Computed values

Calculations on orthorhombic Ag2CdPbSSe3 in Amm2 with DFT-PBEsol yield a density of states within about 0.4 eV of the Fermi level of 0.470 states/eV per atom.

Calculations on paraelectric LiNbO3 with DFT (r2SCAN) yield a formation energy of -2.8 eV per atom. In experiments on LiNbO3 (rhombohedral, R3c), the formation enthalpy is -1342 kJ/mol (powder, 298 K, oxide melt solution calorimetry with thermochemical cycle).

With hybrid DFT (HSE06), we obtain for rhombohedral Al2MgO4 in R3m (-3.6% uniaxial strain parallel to [11-20]) a lattice constant c of 56.28 Å, a density of 3.655 g/cm³, a mean distance to the nearest neighbour of 1.880 Å, a shortest distance from Al to its first shell of neighbours of 1.791 Å, a longest distance from Al to its first shell of neighbours of 2.073 Å and a mean transverse strain of 0.925 %. In experiments on unstrained Al2MgO4 (Fd-3m), the density is 3.6 g/cm³.

With HSE06+D3(BJ), we obtain for Ta2HfS2Se4 in P3m1 a calculated band gap of 0.0 eV.

With DFT-PBEsol, we obtain for cubic CoRhTiTl in F-43m a bulk modulus of 180 GPa.

Calculations on cubic Bi4Cu3La3 in I-43d (+2% strain along the [110] axis, no transverse cell relaxation) with DFT-PBEsol yield a calculated band gap of 0.3 eV.

Calculations on TiV2Ta3Ge3 in Amm2 (+4.5% shear strain between [001] and [100]) with DFT-PBEsol yield a mean distance to the nearest neighbour of 2.532 Å, a shortest distance from Ti to its first shell of neighbours of 2.460 Å and a longest distance from Ti to its first shell of neighbours of 3.020 Å.

With DFT (r2SCAN), we obtain for orthorhombic NbPt14V in Imm2 a density of 19.46 g/cm³, a mean distance to the nearest neighbour of 2.755 Å, a lattice constant a of 5.531 Å, a lattice constant b of 9.236 Å, a lattice constant c of 9.604 Å and a mean distance from the Nb site to its 12 nearest neighbours of 2.789 Å.

Calculations on monoclinic AuGe2Pd8 in C2/m (under biaxial strain of +3% in the (001) plane) with MACE-MPA-0 (machine-learned potential) yield an energy relative to the unstrained cell of 13.36 meV/atom and a mean in-plane stress, positive in tension of 4.330 GPa.

With DFT (r2SCAN), we obtain for tetragonal Mo3Nb5 in P4/mmm (at p = 5 GPa) a change in volume of -2.242 %.

Calculations on orthorhombic ordered Ga0.5In0.5Bi in Ama2 with PET-OMAD-S (machine-learned potential) yield a shear modulus (Hill average) of 14.92 GPa, a Young's modulus (Hill average) of 39.43 GPa, a Poisson's ratio (Hill average) of 0.321, a longitudinal speed of sound in a polycrystal of 2.803 km/s, a transverse speed of sound in a polycrystal of 1.439 km/s and an elastic Debye temperature of 147.1 K.

With hybrid DFT (HSE06), we obtain for tetragonal CoIr3 in I4/mmm (+1% uniaxial strain parallel to [001]) a magnetic moment of 0.7 μB per atom.

With DFT (r2SCAN), we obtain for N-Nb2O5 in C2/m (under biaxial strain of -2.4% in the (001) plane) (remark: doubtful: the cell isn't fully relaxed) a volume of 14 Å³ per atom. Experiment gives unstrained Nb2O5 (C2/c) a volume of 11.91 Å³/atom (diffraction).

With hybrid DFT (HSE06), we obtain for monoclinic AlAu in P2_1/m a formation energy of -0.4 eV per atom. When AlAu (phase not stated) is measured, the formation enthalpy is -18.5 kcal/mol (298 K).

Calculations on trigonal Mn3PdPt2 in P3m1 with DFT (LDA) (remark: not the ground state) yield a density of states within about 0.2 eV of the Fermi level of 1.277 states/eV per atom, a spin polarisation near the Fermi level of 22.24 % and a largest spin moment on one atom of 3.483 μB.

With PET-OMat-S (machine-learned potential), we obtain for rhombohedral Al3In4NSb6 in R3m a lowest optical phonon at the zone centre (negative if imaginary) of 20.18 cm⁻¹.

Calculations on orthorhombic B2GeMn2 in Cmmm with DFT-PBEsol yield a magnetic moment of 0.3 μB per atom.

With DFT (r2SCAN), we obtain for 2H-AlCuO2 in P6_3/mmc (+2.4% uniaxial strain parallel to [11-20]) a volume of 10 Å³ per atom. In experiments on unstrained AlCuO2 (P63/mmc), the volume is 9.99 Å³/atom (diffraction).

Calculations on trigonal Mo4Nb5 in P-3m1 with PET-OMat-S (machine-learned potential) (remark: without LO-TO splitting) yield a highest zone-center phonon of 240 cm⁻¹.

With DFT-PBEsol, we obtain for trigonal SeTl2 in P-3m1 a bulk modulus of 22 GPa.

Calculations on Rh3Co4Ag in Cm with DFT-PBEsol yield a volume of 13 Å³ per atom.

Calculations on orthorhombic CoCuNiZr in Pmmm (using the TiCoNiCu cell parameters) with DFT (r2SCAN) yield a longitudinal speed of sound in a polycrystal of 6.762 km/s, a transverse speed of sound in a polycrystal of 3.469 km/s and an elastic Debye temperature of 510.9 K.

Calculations on orthorhombic SnTe10Zr in Amm2 with rev-vdW-DF2 yield a volume of 34 Å³ per atom.

Calculations on trigonal OY2 in P-3m1 with BLYP yield a volume of 21 Å³ per atom.

With PBEsol+D3, we obtain for orthorhombic F3P in Ama2 (under biaxial strain of +1.5% in the (100) plane) an electron effective mass of 1.76 electron masses.

With hybrid DFT (HSE06), we obtain for hexagonal ordered Cd2PdGa0.5Al0.5 in P-6m2 (under biaxial strain of +2.4% in the (0001) plane) a density of states within about 0.2 eV of the Fermi level of 0.204 states/eV per atom.

With r2SCAN+D3(BJ), we obtain for monoclinic PtSe4Ta in P2/m a lattice constant a of 5.955 Å, a lattice constant b of 3.643 Å, a lattice constant c of 6.277 Å, a density of 8.439 g/cm³, a mean distance to the nearest neighbour of 2.547 Å and a β of the conventional cell of 90.22 °.

Calculations on Bi4Te2S in R-3m (on the lattice of Sb4Te2S) with PET-OMat-S+D3(BJ) (machine-learned potential) (remark: doubtful: it relaxed to a cell whose proportions differ from the given one's by over 8%) yield an elastic constant C44 of 49.64 GPa and a Poisson's ratio (Hill average) of 0.388.

With mBJ, we obtain for Ba6Ni5O15 in R32 (at 9 GPa) a magnetic moment of 0.1 μB per atom.

With SCAN, we obtain for tetragonal Al2CrNi in P4/mmm a calculated band gap of 0.0 eV.

Calculations on orthorhombic HfNiRuSi2 in Cccm with DFT (LDA) yield a density of states within about 0.2 eV of the Fermi level of 0.410 states/eV per atom.

Calculations on tetragonal CrGeNi6 in P4/mmm with DFT (r2SCAN) yield a density of states within about 0.2 eV of the Fermi level of 0.932 states/eV per atom, a spin polarisation near the Fermi level of 23.75 % and a largest spin moment on one atom of 2.236 μB.